ScSi (Cmcm), (110) surface, outer planes as cut: Sc/Si/Si/Sc at depths of 0.0/1.0/1.6/2.7 Å, axes: 4.0 × 9.9 × 3.7 Å
functional: optB88-vdW//rev-vdW-DF2
remark: not checked against measurements
work function: 2.89 eV

Rh2Si (rhodium silicide) (Pnma), (111) surface, outer planes as cut: Rh/Rh/Rh/Rh at depths of 0.0/0.2/0.3/0.5 Å, axes: 5.5 × 3.9 × 7.4 Å
functional: optB88-vdW//rev-vdW-DF2
remark: not checked against measurements
work function: 4.87 eV

intermetallic CuAl(111) (C2/m), outer planes as cut: Al2/Cu2/Al2/Cu at depths of 0.0/0.4/0.7/1.5 Å, axes: 12.1 × 4.1 × 6.9 Å
functional: rev-vdW-DF2
remark: not checked against measurements
work function: 4.43 eV

IrSi (iridium silicide) (Pnma), (001) surface, outer planes as cut: Ir/Ir/Si/Si at depths of 0.0/0.6/1.4/2.3 Å, axes: 5.6 × 3.3 × 6.3 Å
functional: r2SCAN+rVV10//rev-vdW-DF2
remark: not checked against measurements
work function: 4.87 eV
experimental value: IrSi (Pnma): work function 5.08 eV (photoemission in UHV)

Be (P63/mmc), (01-12) surface, 15.8 Å slab, cut between atomic planes 0.44 Å apart, reconstructed in a cell of 2.26 × 10.60 Å
functional: DFT-r2SCAN
work function: 4.83 eV
experimental value: Be (hcp, P63/mmc): work function 4.98 eV

Mo(110) surface alloy with 25 at.% Mn in the outermost layer
functional: r2SCAN+rVV10
remark: the added element's arrangement is assumed
work function: 4.63 eV

one layer of pseudomorphic Ru on Cu(111)
functional: r2SCAN+rVV10
remark: the slab's magnetism may be an artefact; the added element's arrangement is assumed
work function: 5.63 eV

bare CoSi2(111), ending in a Si-Co-Si trilayer
functional: RPBE
work function: 5.04 eV

intermetallic Al3Ti(211) (I4/mmm), outer planes as cut: Al/Al/Ti/Al at depths of 0.0/0.4/0.8/1.3 Å, axes: 3.8 × 3.8 × 8.6 Å
functional: rev-vdW-DF2
remark: not checked against measurements; the surface reconstructs far from this termination
work function: 4.47 eV

Co(0001) surface alloy with 25 at.% Ge in the outermost layer
functional: r2SCAN+rVV10
remark: the added element's arrangement is assumed
work function: 4.54 eV

ZrSi2 (zirconium silicide) (Cmcm), (130) surface, outer planes as cut: Si/Zr/Si/Si at depths of 0.0/0.2/0.3/1.2 Å, axes: 3.7 × 14.8 × 3.7 Å
functional: RPBE//rev-vdW-DF2
remark: not checked against measurements
work function: 4.06 eV
experimental value: ZrSi2 (Cmcm): work function 3.9 eV (approximate mid-value of reported values)

NiSi (nickel silicide) (Pnma), (111) surface, outer planes as cut: Si/Ni/Si2/Ni at depths of 0.0/0.2/0.4/0.6 Å, axes: 5.2 × 3.4 × 5.6 Å
functional: RPBE//rev-vdW-DF2
remark: not checked against measurements
work function: 4.63 eV
experimental value: NiSi (Pnma): work function 4.84 eV (approximate value)

intermetallic IrAl(111) (Pm-3m), outer planes as cut: Al/Ir/Al/Ir at depths of 0.0/0.9/1.7/2.6 Å
functional: r2SCAN+rVV10//rev-vdW-DF2
remark: not checked against measurements
work function: 4.78 eV

TiSi2 (titanium silicide) (Fddd), (131) surface, outer planes as cut: TiSi2/TiSi/Si/TiSi2 at depths of 0.0/1.7/1.8/2.3 Å, axes: 4.8 × 8.3 × 8.5 Å
functional: optB88-vdW//rev-vdW-DF2
remark: not checked against measurements; the surface reconstructs far from this termination
work function: 4.18 eV
experimental value: TiSi2 (Fddd): work function 3.95 eV

RhSi (rhodium silicide) (Pnma), (111) surface, outer planes as cut: Rh/Si2/Rh/Si at depths of 0.0/0.1/0.3/0.4 Å, axes: 5.6 × 3.1 × 6.4 Å
functional: RPBE//rev-vdW-DF2
remark: not checked against measurements
work function: 4.66 eV

Ni2Si (nickel silicide) (Pnma), (101) surface, outer planes as cut: Ni/Si/Si/Ni at depths of 0.0/0.3/1.1/1.3 Å, axes: 5.0 × 3.7 × 7.0 Å
functional: RPBE//rev-vdW-DF2
remark: not checked against measurements
work function: 4.31 eV
experimental value: Ni2Si (Pnma): work function 4.94 eV